When ordered Ge₀.₄Si₀.₆ [C2/m] (-2.4% biaxial strain in the (001) plane) is calculated with GGA-PBEsol, the average volume per atom is 20.5 Å^3/atom.

When Cu2O [Pn-3m] (-1.5% uniaxial strain along [111]) is calculated with PBE+D3 (remark: without LO-TO splitting), the maximum zone-center phonon frequency (no LO-TO splitting) is 629 cm⁻¹. Measurements on unstrained Cu2O (cuprite, Pn-3m) find a highest zone-centre phonon of 605 cm⁻¹ (single crystal, infrared reflectance with Kramers-Kronig transformation).

When Ti3Ta2Nb2N7 [R3m] (at 6 GPa) is calculated with GGA-PBE, the computed electronic band gap is 0.00 eV.

We ran DFT-LDA on LuSi2NbO8 [I-4m2] (-1.5% biaxial strain in the (001) plane) and found that its average volume per atom is 10.4 Å^3/atom.

We ran GGA-PBEsol on ordered NiAs₀.₅Sb₀.₅ [P6̄m2] (at 8 GPa) and found that its average volume per atom is 14.6 Å^3/atom.

We ran r²SCAN on ordered Hf₀.₂₅Zr₀.₅Ti₀.₂₅Se₂ [P4̄m2] (remark: doubtful: it includes the strain energy of another functional's geometry) and found that its heat of formation is -1.15 eV per atom.

When BaSeO [Cc] is calculated with MACE-MPA-0 (machine-learned potential) (remark: doubtful: it relaxed to a cell whose proportions differ from the given one's by over 8%), the heat of formation is -1.73 eV per atom.

When ordered AlP₀.₇₅As₀.₂₅ [P4̄m2] (+1.5% biaxial strain in the (001) plane) is calculated with GGA-PBE, the static dielectric constant is 10.9.

When TiCoGe [P6̄2m] (-1.5% biaxial strain in the (0001) plane) is calculated with GGA-PBEsol, the computed electronic band gap is 0.00 eV.

We ran GGA-PBE on 24R-silicon carbide (+2.4% uniaxial strain along [1-100]) and found that its computed min. direct gap is 2.742 eV. In experiments on unstrained SiC (cubic, F-43m), the smallest direct gap is 6.0 eV (300 K).

When GaSc2N3 [P3m1] is calculated with GGA-PBE, the density ρ is 4.099 g/cc, the mean nearest-neighbour distance is 2.038 Å, the unit-cell parameter a is 3.459 Å, the unit-cell parameter c is 15.76 Å and the mean distance between the scandium site and the 4 closest atoms is 2.091 Å.

We ran GGA-PBE on polar orthorhombic zirconia (+2% biaxial strain in the (100) plane) (remark: without LO-TO splitting) and found that its maximum zone-center phonon frequency (no LO-TO splitting) is 671 cm⁻¹. Experimentally, unstrained ZrO2 (monoclinic, P21/c) has a highest zone-centre phonon of 753 cm⁻¹ (powder, Raman spectroscopy).

We ran GFN1-xTB (tight binding) on ordered Ge₀.₉Si₀.₁ [R3m] (-3.6% biaxial strain in the (0001) plane, other dimensions held) and found that its E(ε) − E(0) is 36.54 meV/atom and its mean biaxial stress (tension positive) is -7.241 GPa.

When Ga2TeSe [P63mc] (-1.5% biaxial strain in the (0001) plane) is calculated with PET-MAD-S 1.6+D3(BJ) (machine-learned potential), the average volume per atom is 26.6 Å^3/atom.

When CdZn4S5 [P3m1] (-1% biaxial strain in the (0001) plane) is calculated with GGA-PBE, the hole effective mass m_h* harmonically averaged over directions is 0.640 m0.

When Cu2ZnSnS4 [Pmn21] is calculated with MACE-MPA-0 (machine-learned potential), the relative energy vs. the I4̄ polymorph is 5.44 meV/atom.

We ran GFN1-xTB (tight binding) on ordered Ge₀.₂Si₀.₈C [P3m1] and found that its hole effective mass m_h* harmonically averaged over directions is 0.911 m0, its Voigt–Reuss–Hill shear modulus is 129.8 GPa, its Young's modulus (Voigt–Reuss–Hill average) is 319.1 GPa, its elastic stiffness constant C11 is 387.8 GPa and its elastic stiffness constant C12 is 116.6 GPa.

When NbPS [Immm] is calculated with GGA-PBEsol, the average volume per atom is 15.8 Å^3/atom. Experimentally, NbPS (Immm) has a volume of 16.08 Å³/atom (diffraction).

We ran PET-OMat-S (machine-learned potential) on Na₂Be₃S₄ [P6̄m2] (+1.2% biaxial strain in the (0001) plane) and found that its average volume per atom is 20.9 Å^3/atom.

When ordered Si₀.₅Sn₀.₅ [Cm] (-1% biaxial strain in the (100) plane) is calculated with GGA-PBEsol, the largest Si–ligand distance in the first coordination shell is 2.673 Å and the strain component in the direction normal to (100) is 0.519 %.

When ordered BiOBr₀.₅I₀.₅ [P4mm] is calculated with MACE-MPA-0+D3(BJ) (machine-learned potential) (remark: without LO-TO splitting), the maximum zone-center phonon frequency (no LO-TO splitting) is 454 cm⁻¹.

When Ta₂WN₃ [P6̄2m] is calculated with MACE-MPA-0 (machine-learned potential), the elastic stiffness constant C44 is 89.72 GPa, the VRH Poisson's ratio is 0.399, the longitudinal sound speed in the polycrystalline material is 5.534 km s⁻¹, the polycrystalline transverse sound velocity is 2.270 km s⁻¹ and the Debye temperature Θ_D from the average sound velocity is 344.2 K.

We ran PBE+D3(BJ) on Ga₆TeS₂Se₃ [P321] (-3.6% biaxial strain in the (0001) plane) and found that its average volume per atom is 23.4 Å^3/atom.

When YSc3InN5 [R3m] is calculated with GGA-PBEsol, the average volume per atom is 12.1 Å^3/atom.

We ran GGA-PBE on ordered TiMoSe₀.₅Te₃.₅ [P3m1] (remark: doubtful: it includes the strain energy of another functional's geometry) and found that its heat of formation is -0.46 eV per atom.

We ran RPBE on zinc metaphosphate [C2/c] (+2.25% shear strain between [001] and [010]) and found that its computed electronic band gap is 4.97 eV.

When Ag₂VNbO₆ [Fm3̄m] (on the lattice of Na2VNbO6) is calculated with DFT-LDA, the computed min. direct gap is 0.328 eV.

When ordered Cd₀.₅Zn₀.₅SnO₂ [P4mm] (at 6 GPa) is calculated with DFT-LDA, the average volume per atom is 13.5 Å^3/atom.

We ran SevenNet-0 (machine-learned potential) on zinc-blende lithium bromide and found that its average volume per atom is 26.1 Å^3/atom. Measurements on LiBr (Fm-3m) find a volume of 20.81 Å³/atom (diffraction).

We ran GGA-PBE on Si₅C₃Ge₂ [I4̄m2] (at 3 GPa) and found that its unit-cell parameter a is 3.342 Å, its unit-cell parameter c is 24.78 Å, its density ρ is 3.861 g/cc, its mean nearest-neighbour distance is 2.048 Å, its shortest center-to-vertex distance in the C coordination polyhedron is 1.944 Å and its largest C–ligand distance in the first coordination shell is 1.957 Å.

When Li₂Co₃NbO₈ [R3̄m] is calculated with vdW-DF-cx, the average volume per atom is 9.7 Å^3/atom.

When Be₂YN₂Cl [P6̄m2] (+1.6% biaxial strain in the (0001) plane) is calculated with GGA-PBE, the strain component in the direction normal to (0001) is -0.160 %.